DFT results

We ran HISS on Mg4LaAl3 [P4/mmm] and found that its volume is 24.1 Å³ per atom. We ran r²SCAN on Sr2Mg2Ag2Si3Ge [C2] and found that its formation energy is -0.41 eV per atom. We ran GGA-PBEsol on monoclinic Cd3Al3Sb2AsSe3 [No. 8] (remark: doubtful) and found that its mean electronic relative permittivity is 9.450 and its long-wavelength refractive index (mean over directions) is 3.074. We ran HSE06 on tetragonal BaAuPb3 [No. 107] (remark: without LO-TO splitting) and found that its highest zone-center phonon is 122 cm⁻¹. We ran optB86b-vdW on orthorhombic Y2Ni2Ga [No. 71] (ε_biax = +1.5% in the (001) plane) and found that its volume is 18.5 Å³ per atom. We ran HISS on Ti6CoCuRh4 [I4/mmm] and found that its density of states within about 0.4 eV of the Fermi level is 0.329 states/eV per atom, its spin polarisation near the Fermi level is 40.50 % and its largest spin moment on one atom is 1.899 μB. We ran GGA-PBEsol on monoclinic InAl2NSb2 [No. 8] and found that its density of states within about 0.2 eV of the Fermi level is 0.251 states/eV per atom. When monoclinic ordered Mg0.25Zn0.5Cd0.25Te [No. 6] is calculated with revPBE0, the calculated smallest direct gap is 2.797 eV, the shear modulus (Hill average) is 18.05 GPa, the Young's modulus (Hill average) is 47.11 GPa, the Poisson's ratio (Hill average) is 0.305, the longitudinal speed of sound in a polycrystal is 3.587 km/s and the transverse speed of sound in a polycrystal is 1.899 km/s. We ran GGA-PBEsol on monoclinic AgIn2Ga [No. 8] and found that its lowest optical phonon at the zone centre (negative if imaginary) is 42.95 cm⁻¹. Experimentally, GaTe (P63/mmc) has a highest zone-centre phonon of 287.1 cm⁻¹ (film, micro-Raman). We ran HSE06+D3 on hexagonal GaTe [P63/mmc] (remark: without LO-TO splitting) and found that its highest zone-center phonon is 289 cm⁻¹. We ran HSE12s on orthorhombic MoCu [No. 51] (same cell size and shape as MoPt) and found that its density of states within about 0.2 eV of the Fermi level is 0.580 states/eV per atom and its mean Fermi velocity is 4.763 10⁵ m/s. When Li2O [Fm-3m] (+4.5% shear strain between [001] and [110]) is calculated with r2SCAN+D3(BJ), the energy relative to the unstrained cell is 3.408 meV/atom and the shear stress is 3.132 GPa. When V4NbSi4 [I4/m] is calculated with r²SCAN, the formation energy is -0.09 eV per atom. We ran LDA on NiAl2 [Fm-3m] and found that its density of states within about 0.4 eV of the Fermi level is 0.440 states/eV per atom and its highest zone-centre vibration of the computed cell is 346.4 cm⁻¹. We ran GGA-PBEsol on tetragonal Ta3Sn [No. 123] and found that its resistivity times mean free path, ρλ (in the basal plane) is 13.90 10⁻¹⁶ Ω m² and its resistivity times mean free path, ρλ (along c) is 8.895 10⁻¹⁶ Ω m². When orthorhombic ordered ZrSe0.5S0.5 [No. 74] is calculated with r²SCAN (remark: doubtful), the energy of mixing from ZrS and ZrSe in the P4/nmm structure is 24.61 meV/atom. When W2IrRh5 [Amm2] is calculated with optB88-vdW, the calculated band gap is 0.00 eV. When epsilon-indium monoselenide [No. 187] is calculated with rev-vdW-DF2, the volume is 29.9 Å³ per atom. We ran PET-OMat-S (machine-learned potential) on monoclinic CaAg2P [No. 8] and found that its shear modulus (Hill average) is 13.67 GPa, its Young's modulus (Hill average) is 37.73 GPa, its Poisson's ratio (Hill average) is 0.380, its longitudinal speed of sound in a polycrystal is 3.681 km/s, its transverse speed of sound in a polycrystal is 1.618 km/s and its elastic Debye temperature is 191.8 K. When NaRhSSe [R3m] is calculated with PET-MAD-S 1.6 (machine-learned potential), the formation energy is -0.87 eV per atom. We ran SevenNet-l3i5 (machine-learned potential) on rhombohedral ordered In0.6Al0.4As0.2Sb0.8 [No. 160] (P = 3 GPa) and found that its volume is 30.7 Å³ per atom. We ran PET-MAD-S 1.6 (machine-learned potential) on famatinite Cu3SbS4 [I-42m] (+1.6% biaxial strain in the (100) plane) and found that its lowest optical phonon at the zone centre (negative if imaginary) is 74.13 cm⁻¹. When rhombohedral Pb3Zn2Se2Te3 [No. 160] is calculated with PBE0, the calculated smallest direct gap is 1.819 eV. When Pb2CdS3 [Immm] is calculated with HISS, the calculated band gap is 1.45 eV. When cubic boron arsenide [No. 216] (under uniaxial strain of +1.6% in the [110] direction, other dimensions fixed) is calculated with r²SCAN, the lowest optical phonon at the zone centre (negative if imaginary) is 678.8 cm⁻¹. We ran r²SCAN on Hg7S3SeTe3 [R3m] and found that its formation energy is -0.18 eV per atom. When tetragonal Hf2MoPd [No. 123] is calculated with rev-vdW-DF2, the volume is 17.9 Å³ per atom. We ran GGA-PBEsol on YSbO4 [P21/c] (remark: without LO-TO splitting) and found that its highest zone-center phonon is 724 cm⁻¹. We ran HSEsol on Hf2ZrIr6Pt3 [C2/m] (+0.75% biaxial strain in the (001) plane) and found that its density of states within about 0.4 eV of the Fermi level is 0.320 states/eV per atom, its energy relative to the unstrained cell is 3.618 meV/atom and its mean in-plane stress, positive in tension is 4.964 GPa. We ran r2SCAN+D3(BJ)-ATM on AuAg2In [I4/mmm] and found that its formation energy is -0.13 eV per atom. We ran LDA on cubic Ta2CrFe [No. 225] (ε_biax = +3% in the (001) plane) and found that its density of states within about 0.2 eV of the Fermi level is 0.611 states/eV per atom, its mean Fermi velocity is 2.642 10⁵ m/s, its energy relative to the unstrained cell is 39.55 meV/atom and its mean in-plane stress, positive in tension is 14.83 GPa. When trigonal ordered Cd0.75Zn0.25Se [No. 156] is calculated with evGW0@r2SCAN, the calculated smallest direct gap is 1.688 eV.